With the study of a defect (r2SCAN, against HSE06's band edges), we obtain for H at an interstitial site (H_i) in Hf3Ca2O8 [C2/m] a mid-gap defect formation energy in the most favourable chemical-potential limit of 0.43 eV.
With r²SCAN, we obtain for A15 PtMo3(100) [Pm-3n] a surface energy of 2.89 J/m^2.
With r²SCAN, we obtain for AlTaGe(110) [Fdd2] a work function of 4.44 eV.
With r²SCAN, we obtain for SmGeO [R-3m] (remark: 4f moments left out) a net magnetization of 0.00 μB/atom.
Calculations on Cr2LiP5O16 [Pc] with r2SCAN+U yield a mass per unit volume of 2.85 g/cm^3 and an energy relative to competing phases of 7 meV/atom.
Calculations on Th5Gd [Cmmm] with r²SCAN yield a B_0 of 51 GPa.
Calculations on Ti4SrBa3O12(310) [I4mm] with r²SCAN yield a surface energy of 1.17 J/m^2.
With r²SCAN, we obtain for Al4SiC4 [Pnma] a shear modulus of 135 GPa and a Young's modulus of 324 GPa.
With r2SCAN, harmonic, we obtain for GaFe6B2 [Immm] a minimum optical phonon frequency at q = 0 (r2SCAN, imaginary given as negative) of 78 cm^-1, a r2SCAN wavenumber of the highest optical mode at Γ excluding the non-analytical term of 819 cm^-1, an ω_min at cell-doubling q-points (r2SCAN, negative if imaginary) of 63 cm^-1, a largest-magnitude imaginary frequency in the r2SCAN phonon spectrum (shown as negative, 0 if none) of 0 cm^-1, a r²SCAN maximum phonon frequency ω_max of 821 cm^-1 and an avg. phonon freq. (DFT, r2SCAN) of 275 cm^-1.
Calculations on ordered LaSe1.75S0.25 [P1] with G₀W₀@r2SCAN (with r2SCAN's spin-orbit coupling added) yield a smallest direct bandgap in single-shot GW (G₀W₀) with spin–orbit effects of 1.54 eV and a smallest vertical gap minus band gap by single-shot GW including spin-orbit effects of 0.78 eV.
Calculations on AcSiSe3 [P21/c] with r2SCAN+rVV10 yield a formation energy from the elements of -1.51 eV/atom.
With a hydrogen-like model (on r2SCAN's band mass), we obtain for Sb on Zn's site in Zn2SiO4-III [Pnma] (remark: a hydrogen-like estimate) a donor ionisation energy E_C − E_D calculated with HSE06 of 0.12 eV.
Calculations on Nb2ThN4(130) [Cmcm] with r²SCAN yield a work function of 2.09 eV.
Calculations on ordered Zr0.75Ti0.25O2 [I-42m] with HSE06 yield a calculated min. direct gap of 5.20 eV and a calculated band gap with SOC of 5.13 eV.
Calculations on Al4Ga11ScP16 [I-42m] with r2SCANh yield a V/N of 20.6 Å³/atom.
With r²SCAN, we obtain for AlPt3Fe2 [P4/mmm] a V/N of 14.0 Å³/atom.
Calculations on Pt6PdSc [P4/mmm] with r²SCAN yield a V/N of 15.5 Å³/atom.
With r²SCAN, we obtain for GaPt2Sr3(001) [Pnma] a surface energy of 0.61 J/m^2.
Calculations on Cr47C48Te [P-62m] (treated as non-magnetic) with r²SCAN yield a formation energy from the elements of 0.16 eV/atom.
Calculations on a neutral vacancy on the O sublattice (V_O) in TaFeSr2O6 [P21/c] with r2SCAN+U yield a net magnetic moment of the vacancy supercell relative to the pristine supercell of 0.00 μB.
With r2SCAN+rVV10, we obtain for MoY2Te3O12 [Pnma] a V/N of 13.9 Å³/atom. In experiments on it, the volume is 13.95 Å³/atom (298 K, diffraction).
With r2SCAN+rVV10, we obtain for fcc cobalt a calculated energy gap of 0.00 eV. As measured, it has a band gap of 0 eV (A1, metallic, no gap).
With r²SCAN, we obtain for In2Rh2Th [P4/nmm] a net magnetization of 0.00 μB/atom.
Calculations on chalcopyrite-type zinc silicon phosphide with r²SCAN yield a mass per unit volume of 3.41 g/cm^3, an energy relative to competing phases of -156 meV/atom and an atomisation energy per atom of 3.63 eV/atom. As measured, it has a density of 3.35 g/cm³ (298 K, pycnometry).